Crystal, Space group, System, Functional, Remark, Result, lab value
AgCuAl6, Fm-3m, -, HSE03, without LO-TO splitting, top optical phonon 341 cm⁻¹, -
Al3GaC2O2, Fmm2, +1.6% uniaxial strain parallel to [010], PET-OMAD-S (machine-learned potential), -, volume 11 Å³ per atom, -
ZrVP, I4/mmm, -, HSE06, -, density of states within about 0.2 eV of the Fermi level 0.380 states/eV per atom, -
Cs2KCo3Se6, C2/m, "(100) biaxial strain, ε = +1.2%", PBEsol, -, lowest optical phonon at the zone centre (negative if imaginary) 44.58 cm⁻¹, -
MgCd4S5, R3m, -, B1WC, -, calculated band gap 2.3 eV, -
ScIn2AuO6, P-1, -, PBEsol, -, lowest optical phonon at the zone centre (negative if imaginary) 101.2 cm⁻¹; mean electronic relative permittivity 5.998; long-wavelength refractive index (mean over directions) 2.449, -
LaGa6Al, P4/mmm, -, PBEsol, -, energy of formation -0.3 eV per atom, -
HfZnAl2, P4/mmm, -, r²SCAN, -, resistivity from phonons at 300 K (in the basal plane) 6.684 μΩ cm; resistivity from phonons at 300 K (along c) 5.662 μΩ cm; electron-phonon coupling constant λ 0.187; electrons' mean free path at 300 K 23.54 nm, -
LaCo3Al2, P6/mmm, -, OFR2, doubtful, volume 15 Å³ per atom, -
NaLi2As, Fm-3m, -, PBEsol on HSE06 bands + SOC, -, electron mobility at 300 K (mean over directions) 137.8 cm²/(V s); hole mobility at 300 K (mean over directions) 59.79 cm²/(V s), -
Mn3ReGa4Si4, I4mm, -, HISS, -, energy of mixing from ReGaSi and MnGaSi in the P4/nmm structure 12.15 meV/atom, -
BeMgZn2Te4, P-42m, -, PBEsol+U+D3(BJ)-ATM, -, volume 27 Å³ per atom, -
magnesia (MgO), Fm-3m, +1.5% [001]/[110] shear strain, r²SCAN, without LO-TO splitting, top optical phonon 399 cm⁻¹, "unstrained MgO (rocksalt, Fm-3m): highest zone-centre phonon 396 cm⁻¹ (single crystal, 300 K, infrared spectroscopic ellipsometry)"
BaSrTe2, P4/mmm, -, r²SCAN, -, mean electronic relative permittivity 5.325; long-wavelength refractive index (mean over directions) 2.308; birefringence (extraordinary less ordinary index) -0.001, -
NaLaTe2, R3m, -, r²SCAN, -, mean lattice thermal conductivity at 300 K 1.478 W/(m K); lattice thermal conductivity across the c axis at 300 K 1.861 W/(m K); lattice thermal conductivity along the c axis at 300 K 0.712 W/(m K); mean lattice thermal conductivity at 300 K with a single isotope of each element 1.485 W/(m K), -
chalcopyrite zinc germanium arsenide, -, -, r²SCAN, -, lowest optical phonon at the zone centre (negative if imaginary) 74.77 cm⁻¹, -
YCoAl2, Cmcm, +0.5% uniaxial strain parallel to [100], PBEsol+DMFT, -, largest lasting moment of a d shell in the paramagnet 0.149 μB; largest instantaneous moment of a d shell 1.368 μB; mass enhancement of the quasiparticles 1.159, -
iron(II) pyrophosphate (Fe2P2O7), C2/m, -, r²SCAN, -, density 3.931 g/cm³; mean distance to the nearest neighbour 1.620 Å; lattice constant a 6.527 Å; lattice constant b 8.021 Å; lattice constant c 4.700 Å; β of the conventional cell 101.2 °, -
Ba4SnGeSeS7, P1, -, PBEsol+D3(BJ), doubtful: it includes the strain energy of another functional's geometry, energy of formation -1.6 eV per atom, -
Fe2NiSn, F-43m, -, r2SCAN+rVV10, -, density of states within about 0.2 eV of the Fermi level 0.408 states/eV per atom; mean Fermi velocity 5.422 10⁵ m/s; spin polarisation near the Fermi level -17.00 %; largest spin moment on one atom 3.012 μB, -
hexagonal tungsten disilicide, -, "+1.6% strain along [11-20], no Poisson relaxation", M06-HF, -, calculated band gap 4.8 eV, "WSi2 (hexagonal, P6222): band gap 0.4 eV (film, thermal gap from intrinsic region above 800 K, metastable phase, sheet resistivity vs temperature)"
ScAl4P5, I-4, -, r²SCAN, without LO-TO splitting, top optical phonon 422 cm⁻¹, -
GaAl3NAs3, R3m, -, r²SCAN, -, density of states within about 0.2 eV of the Fermi level 0.054 states/eV per atom, -
Ag2AlAsS4, P1, -, LDA, doubtful: it includes the strain energy of another functional's geometry, energy of formation -0.4 eV per atom, -